{"compound": "monoclinic Hg2 Se5", "space_group": "C2", "method": "HSE06 hybrid DFT", "calculated lowest direct bandgap [eV]": 1.73}
{"compound": "rhombohedral PtS2 (platinum disulfide)", "space_group": "R-3m", "method": "HSE06+D3", "calculated lowest direct bandgap [eV]": 1.92, "calculated electronic band gap Eg with SOC included [eV]": 1.50, "theoretical density [g/cm³]": 7.68, "formation energy with respect to competing phases [meV/atom]": 29, "experimental value": "PtS2 (P-3m1): band gap = 0.95 eV (layer-type structure), density = 7.85 g/cm³ (300 K)"}
{"compound": "hexagonal AlBO3 (aluminum orthoborate)", "space_group": "P6_322", "method": "HSE06 hybrid DFT", "calculated lowest direct bandgap [eV]": 5.93}
{"compound": "half-Heusler ZrRhSb", "method": "r2SCAN meta-GGA", "calculated lowest direct bandgap [eV]": 2.19}
{"compound": "orthorhombic Ag2 Li1 O4 P1", "space_group": "Pmn2_1", "method": "HSE06 hybrid DFT", "calculated lowest direct bandgap [eV]": 2.90, "theoretical density [g/cm³]": 5.20, "formation energy with respect to competing phases [meV/atom]": 16}
{"compound": "orthorhombic F20 Mg7 Zn3", "space_group": "Pmn2_1", "method": "r2SCAN meta-GGA", "calculated lowest direct bandgap [eV]": 4.61}
{"compound": "monoclinic Ge5 O20 Si2 Sn3", "space_group": "P2", "method": "HSE06 hybrid DFT", "calculated lowest direct bandgap [eV]": 3.91}
{"compound": "cubic Ag1 Ba1 O6 Ta1 Ti1", "space_group": "F-43m", "method": "HSE06 hybrid DFT", "calculated lowest direct bandgap [eV]": 3.19, "calculated electronic band gap Eg with SOC included [eV]": 3.04, "theoretical density [g/cm³]": 7.59, "formation energy with respect to competing phases [meV/atom]": 73}
{"compound": "tetragonal Ba4 Pd1 Sb2", "space_group": "I-42d", "method": "HSE06 hybrid DFT", "calculated lowest direct bandgap [eV]": 0.86}
{"compound": "orthorhombic KAlO2 (potassium aluminate)", "space_group": "Pbca", "method": "HSE06 hybrid DFT", "calculated lowest direct bandgap [eV]": 5.97}
{"compound": "hexagonal Be3Al2Si6O18 (beryllium aluminum silicate)", "space_group": "P6/mcc", "method": "HSE06 hybrid DFT", "calculated lowest direct bandgap [eV]": 7.33, "experimental value": "band gap = 8.9 eV (single crystal, 300 K, estimate from VUV reflection and luminescence excitation spectra)"}
{"compound": "Al2GeSe", "space_group": "Pmc21", "method": "HSE06 hybrid DFT", "calculated lowest direct bandgap [eV]": 1.55, "calculated electronic band gap Eg with SOC included [eV]": 1.37}